First-principles data

compound; space group; case; observed; functional; calculated bandgap [eV]
rhombohedral Cs2Pb2O3; R-3m, rhombohedral; -; -; HSE06; 1.97
orthorhombic LiAlSi2O6; Ibam, orthorhombic; -; -; r2SCAN; 5.73
orthorhombic Cs2CuSb; Cmcm, orthorhombic; -; -; HSE06; 1.78
triclinic FeOsF6; P-1, triclinic; -; -; r2SCAN+rVV10; 0.00
rhombohedral AgBiTe2; R-3m, rhombohedral; -; AgBiTe2 (rocksalt (B1), Fm-3m): band gap 0.3 eV; HSE06; 0.31
KFe4AsTe3; Amm2; -; -; r2SCAN+rVV10; 0.29
tetragonal BaCrI4; I41md, tetragonal; -; -; PBE; 1.09
orthorhombic GaCrSe3; Fddd, orthorhombic; -; -; PBE; 0.16
PNCl2; Pna21; -; -; HSE06; 5.65
tetragonal BaAu2F8; I422, tetragonal; -; -; r2SCAN; 2.89
Bi2ICl; C2/m; -; -; HSE06; 1.24
TlMo2F7; Fm-3m; -; -; r2SCAN+U; 1.81
tetragonal LaAgBiSb; P4/nmm, tetragonal; -; -; r2SCAN; 0.00
monoclinic Ta2O3F4; P21/m, monoclinic; -; -; r2SCAN+rVV10; 3.74
orthorhombic CuC4N3; Ima2, orthorhombic; -; -; r2SCAN+rVV10; 2.78
rhombohedral PbZrO3; R3c, rhombohedral; -; -; HSE06; 4.00
monoclinic CaNiC2; Cc, monoclinic; -; -; PBE; 0.00
rhombohedral YAgO2; R-3m, rhombohedral; -; -; r2SCANh; 3.64
cubic YbScIr4; F-43m, cubic; -; -; r2SCAN; 0.00
trigonal Ba3Ga4Ge2H4; P3m1, trigonal; -; -; r2SCAN; 0.00
cubic Ac2CrH6; Fm-3m, cubic; -; -; r2SCAN; 0.00
trigonal Cs2HfF6; P-3m1, trigonal; -; -; DD-r2SCANH with spin-orbit coupling; 12.79
Pb2(SeO3)(SeO4); P21/m; -; Pb2(SeO3)(SeO4) (orthorhombic): band gap 3.49 eV (single crystal); r2SCANh; 4.33
orthorhombic Ni3BP; Pnma, orthorhombic; -; -; r2SCAN; 0.00
tetragonal Ba2MnZn2Sb2O2; I4/mmm, tetragonal; -; -; r2SCAN; 0.00
hexagonal SrRu3Rh3As4; P-6m2, hexagonal; -; -; PBE; 0.00
Cs2CaBr4; Pbam; -; -; r2SCAN+rVV10; 4.65
rhombohedral LaBiOSe2; R-3m, rhombohedral; -; -; HSE06; 1.69
PbSe; I41/a; -; PbSe (halite, Fm-3m): band gap 0.27 eV; HSE06; 1.52
monoclinic Cu4NbS4Cl; C2, monoclinic; -; -; HSE06; 2.26
FeSi2; Cmce; start: r²SCAN; band gap 0.81 eV (beta (orthorhombic), single crystal, 4 K, optical transmission); GW (G0W0 from r2SCAN); 1.02
orthorhombic AgIO3; Pnma, orthorhombic; -; AgIO3 (Pca21): band gap 3.4 eV (approximate value); HSE06; 3.51